Calculated properties

Within PBE0, SiGe5P8 in Pm (at 4 GPa) is found to have a computed band gap of 1.03 eV.
Na6AsPO8 in #195 (at p = 2.5 GPa) was studied in DFT (PBEsol), where its computed band gap equals 3.52 eV.
Within HSE06 hybrid DFT, In4GaP4As in #44 is found to have a computed band gap of 1.05 eV.
Within MS2, Hf2ZrMoN4 in P4mm is found to have a computed band gap of 0.00 eV.
Within HSE06@PBE, Al2InN3 in #164 ((0001) biaxial strain, ε = +2%) is found to have a computed band gap of 3.21 eV.
Within B3LYP, MoSSe in P-6m2 is found to have a computed band gap of 1.56 eV. As measured, MoSSe (P3m1) has an optical gap of 1.68 eV (film, 1 layer, photoluminescence).
Li2NbPO6 in R3 was studied in HSE06@PBE, where its computed band gap equals 5.12 eV.
Within HSE06+D3(BJ), CuInTe2 in #156 is found to have a computed band gap of 0.00 eV. As measured, CuInTe2 (I-42d) has a band gap of 0.95 eV.
Within GW (G0W0@PBE), KNaO in #216 is found to have a computed band gap of 3.06 eV.
NaAg2PS4 in #113 was studied in HSE06@PBE, where its computed band gap equals 2.60 eV.
Within DFT-LDA, TiTaSi2 in #71 ((010) biaxial strain, ε = +3%) is found to have a computed band gap of 0.00 eV.
BN in Fmm2 (-1.5% biaxial strain in the (010) plane) was studied in GFN1-xTB (tight binding), where its computed band gap equals 3.91 eV. Experimentally, unstrained BN (hexagonal, P63/mmc) has a band gap of 6.4 eV (approximate).
YZnGaO4 in #160 ((10-10) biaxial strain, ε = -0.8%) was studied in BLYP, where its computed band gap equals 2.52 eV.
ordered Ge1.5Si1.5N4 in #6 ((010) biaxial strain, ε = -2%) was studied in HSE06@PBE, where its computed band gap equals 4.99 eV.
1T-SnSe2 in P-3m1 was studied in GW (G0W0@PBE), where its computed band gap equals 0.79 eV. Measurements on SnSe2 (P-3m1) find a band gap of 1.02 eV.
B20 RuGe in #198 was studied in DFT (PBE) (remark: doubtful: the gap is so narrow that the bands may be crossed or inverted), where its computed band gap equals 0.13 eV. Measurements on it find a band gap of 0.15 eV (B20 cubic, ceramic, electrical resistivity).
A 2D sheet of Sn3S2Se4 was studied in DFT (PBE), where its computed band gap equals 0.87 eV.
InGaO3 in #8 ((010) biaxial strain, ε = -1.6%) was studied in HSE06+D4, where its computed band gap equals 3.22 eV. In experiments on unstrained InGaO3 (β-Ga2O3 type, C2/m), the band gap is 3.3 eV (approximate).
Within DFT (PBEsol), corundum V2O3 ((0001) plane strained biaxially by +1.5%, remaining dimensions unchanged) is found to have a computed band gap of 0.00 eV. Experimentally, unstrained V2O3 (monoclinic, antiferromagnetic insulator, C2/c) has a band gap of 0.75 eV (single crystal, optical conductivity).
Within PBE0@PBE, InGaAl2O6 in #146 (R3 site ordering, fraction of unlike pairs = 75%) is found to have a computed band gap of 5.68 eV.
Within HSE06@PBE, ordered Hf0.75Zr0.25Se2 in #38 is found to have a computed band gap of 1.00 eV.
ZrSe2 in #29 was studied in DFT-LDA, where its computed band gap equals 0.57 eV. Experimentally, ZrSe2 (P-3m1) has an optical gap of 1.2 eV (nominal composition, actually Se-deficient, optical measurements).
Within PBE0@PBE, Pb2ZrSnO6 in #160 (remark: doubtful: the step to a band edge, which was taken from another method's bands, may not hold here) is found to have a computed band gap of 5.12 eV.
Mn2CO in #166 was studied in DFT-LDA, where its computed band gap equals 0.00 eV.